First-principles data

According to rVV10, orthorhombic WOF<sub>3</sub> (Cmcm, #63) ((100) biaxial strain, ε = +0.8%) (remark: without LO-TO splitting) has a highest zone-center phonon of 784 cm⁻¹.

At the DFT-HSE06 level, V8Pd (I4/mmm) (at 3 GPa) shows a volume of 13.0 Å³ per atom.

According to rMS-RPBEl, rhombohedral BaYB<sub>2</sub>O<sub>6</sub> (R-3, #148) has a volume of 15.0 Å³ per atom.

At the DFT-r2SCAN level, orthorhombic intermetallic Y<sub>2</sub>RuNiZn (Imm2, #44) ((001) biaxial strain, ε = +2%) shows a density of states within about 0.2 eV of the Fermi level of 0.671 states/eV per atom, an energy relative to the unstrained cell of 6.989 meV/atom and a mean in-plane stress, positive in tension of 2.757 GPa.

At the MACE-MPA-0 (machine-learned potential) level, trigonal calcium strontium niobium oxide Ca<sub>3</sub>SrNb<sub>2</sub>O<sub>9</sub> (P-3m1, #164) shows a formation energy of -2.88 eV per atom.

According to PET-OMat-S (machine-learned potential), hexagonal intermetallic TaIrNi (P6<sub>3</sub>/mmc, #194) has a formation energy of -0.47 eV per atom.

At the DFT-PBEsol level, trigonal intermetallic Co<sub>2</sub>Al<sub>3</sub> (P-3m1, #164) shows a volume of 13.3 Å³ per atom.

At the WC level, tetragonal Ga<sub>2</sub>S<sub>2</sub>Se (I4<sub>1</sub>md, #109) shows a formation energy of -0.64 eV per atom.

At the DFT-r2SCAN level, orthorhombic In<sub>3</sub>AsS<sub>2</sub> (Immm, #71) (in the unit cell of Sc<sub>3</sub>AsS<sub>2</sub>) (remark: without LO-TO splitting) shows a highest zone-center phonon of 298 cm⁻¹.

According to WC, LuAgO (P4/nmm) (remark: without LO-TO splitting) has a highest zone-center phonon of 581 cm⁻¹.

According to DD-PBE0, orthorhombic RbCN (Pmmn, #59) (in the unit cell of KCN) has a theoretical smallest direct gap of 9.706 eV.

According to PET-MAD-S 1.6 (machine-learned potential), monoclinic K<sub>6</sub>Ag<sub>2</sub>IBr<sub>3</sub> (C2, #5) has a shear modulus (Hill average) of 6.83 GPa, a Young's modulus (Hill average) of 17.15 GPa, a Poisson's ratio (Hill average) of 0.256, a longitudinal speed of sound in a polycrystal of 2.683 km/s, a transverse speed of sound in a polycrystal of 1.537 km/s and an elastic Debye temperature of 149.7 K.

According to DFT-PBEsol, hexagonal gallium phosphide ((11-20) biaxial strain, ε = -1.5%) (remark: without LO-TO splitting) has a highest zone-center phonon of 382 cm⁻¹. In experiments on unstrained GaP (zincblende, F-43m), the highest zone-centre phonon is 365 cm⁻¹ (quoted experimental phonon frequency).

At the DFT-PBEsol level, trigonal In<sub>2</sub>Ga<sub>2</sub>Sb<sub>3</sub>As (P3m1, #156) shows a formation energy of -0.06 eV per atom.

At the MACE-MPA-0 (machine-learned potential) level, cubic intermetallic Co<sub>3</sub>NiAl<sub>4</sub> (Im-3m, #229) (remark: without LO-TO splitting) shows a highest zone-center phonon of 356 cm⁻¹.

According to r²SCAN+D3(BJ), orthorhombic BeMgCd<sub>2</sub>Te<sub>2</sub>Se<sub>2</sub> (Cmm2, #35) has an electron effective mass of 0.17 electron masses.